PET-OMat-S (machine-learned potential) run on KSrCO3F [P-6m2] finished: volume = 17 Å³/atom; vs lab value: volume = 16.07 Å³/atom (293 K, diffraction)